First-principles data

beta-quartz germanium dioxide / PBE (remark: doubtful: it includes the strain energy of another functional's geometry) / heat of formation -1.5 eV/atom [observed: GeO2 (phase not stated): formation enthalpy -131.7 kcal/mol (298 K)]
CdHgS2 (space group #115), Hg_{S}^0, 32-atom cell / r²SCAN / computed widest gap in the density of states around E_F 0.950 eV / computed HOMO-LUMO gap 0.000 eV
CsKAgScCl6 (space group F-43m) / r²SCAN / lattice constant a 10.39 angstrom
K2NiAs2 (space group #63) / PBE (remark: doubtful: the gap is so narrow that the bands may be crossed or inverted) / computed E_g 0.1 eV
GaAl4P5 (space group #44), (100) slab, 5.8 Å film / MACE-MPA-0+D3(BJ) (machine-learned potential) / surface energy 1.1 J/m^2
tetragonal zirconium trialuminide, Ga_{Al} (site 2 of 3), 4.17% Ga / r²SCAN / electronic DOS in a window of about ±0.4 eV centered on the Fermi energy 0.243 states/eV per atom
C16 Zr2Ni, (101) slab, 10.2 Å film / PBE / average nearest-neighbor distance ⟨d_NN⟩ 2.639 angstrom / slab thickness d between the centres of the outermost atoms 8.664 angstrom / minimum nearest-neighbour distance 2.546 angstrom
MgZnO2 (space group #38), Al_{Zn} (site 3 of 3), 1 in 6 / PBEsol / lattice constant a 4.278 angstrom / b-axis lattice constant 4.270 angstrom / c-axis length 12.69 angstrom / average distance from the dopant site to its 6 nearest neighbors 1.968 angstrom / volume change per atom 1.089 %
AlGa7N8 (space group P3m1) / MACE-MPA-0 (machine-learned potential) / GaN–AlN mixing energy (P63mc endmembers as reference) -0.139 meV atom⁻¹
CaPd2As2 (space group #139), (100) slab, 4.3 Å film / vdW-DF / electronic DOS in a window of about ±0.2 eV centered on the Fermi energy 0.457 states/eV per atom
NbSSe (space group #186), 2D sheet, 1 layer / PBE+D3(BJ) (remark: doubtful) / workfunction 5.6 eV
NiAl7 (space group #12), H_{i}^0, 32-atom cell, from the pure elements / MACE-MPA-0 (machine-learned potential) / formation energy 0.4 eV
HfSSe (space group #8), 2D sheet, 1 layer / LDA / electron affinity (EA) 5.3 eV
ferroelectric lithium tantalate (space group #161), (11-20) slab, 5.1 Å film / HSE06@PBE / computed direct band gap 5.673 eV [observed: bulk LiTaO3 (R3c): smallest direct gap 4.9 eV (298 K)]
Nb3W3C5 (space group #8) / PBEsol / cell volume per atom 11 Å³ per atom
Rb4HCl3 (space group #123), (110) slab, 9.7 Å film / PBE (remark: doubtful: it includes the strain energy of another functional's geometry) / surface energy 0.1 J/m^2
HfTiZr2O8 (space group #121), Ti_{Zr}^0, 48-atom cell, from the pure elements / BLYP (remark: doubtful: it includes the strain energy of another functional's geometry) / formation energy 1.1 eV
IrCoSi2 (space group #4), (100) slab, 13.7 Å film / PBEsol / average nearest-neighbor distance ⟨d_NN⟩ 2.331 angstrom / slab thickness d between the centres of the outermost atoms 12.70 angstrom / minimum nearest-neighbour distance 2.266 angstrom
Co2NiSi6 (space group #164), Fe_{Co}, 25% Fe / LDA / electronic DOS in a window of about ±0.4 eV centered on the Fermi energy 0.327 states/eV per atom
Ge3SiO8 (space group #10), Si_{Ge}^0 (site 1 of 2), 48-atom cell, from the pure elements / PET-OMat-S+D3(BJ) (machine-learned potential) / formation energy -2.9 eV
InGa2Sb3 (space group #8), (010) slab, 13.5 Å film / PBE / electron affinity (EA) 4.0 eV
Ga5P3As2 (space group #119), (100) slab, 5.9 Å film / PBE / electron affinity (EA) 4.8 eV
NaSbTe2 (space group #166), (11-20) slab, 8.7 Å film / PET-OMat-S+D3(BJ) (machine-learned potential) / surface energy 0.5 J/m^2
Pt2GeSi (space group #11), (010) slab, 3.7 Å film / BLYP / electronic DOS in a window of about ±0.2 eV centered on the Fermi energy 0.623 states/eV per atom
epsilon-FeSi-type nickel monosilicide / PET-MAD-S 1.6 (machine-learned potential) / cell volume per atom 11 Å³ per atom [observed: NiSi (Pnma): volume 12.10 Å³/atom (diffraction)]
MgCu2 Laves phase, Cu_{Mg}^0, 24-atom cell, Cu-rich / PBE / formation energy 0.3 eV
InGaAlAs3 (space group #6), Zn_{Al} (site 1 of 2), 1 in 4 / AM05 (remark: doubtful: it includes the strain energy of another functional's geometry) / substitution energy E_sub 0.9 eV
CuAl7 (space group C2/m), neutral Cu vacancy, 32-atom cell, Al-rich / PBEsol / formation energy 0.7 eV
CaMnSi (space group P4/nmm), (100) surface, 7.8 Å film / PBE / computed E_g 0.0 eV
NbBi (space group #109), (110) slab, 8.2 Å film / AM05 / workfunction 3.8 eV
HfZrTi2N4 (space group #2), Bi_{Ti}, 1 in 8 / PBEsol / electronic DOS in a window of about ±0.4 eV centered on the Fermi energy 0.378 states/eV per atom
In5GaAl2P6Sb2 (space group #6) / MACE-MPA-0+D3(BJ) (machine-learned potential) / VRH shear modulus G 21.97 GPa / VRH Young's modulus 59.39 GPa / maximum zone-centre phonon frequency ω_max of the modelled cell 410.5 cm-1 / In3AlP3Sb–Ga3AlP3Sb mixing energy (R3m endmembers as reference) 16.34 meV atom⁻¹ / Poisson's ratio (Hill) 0.352 / Vickers hardness (empirical model) 3.318 GPa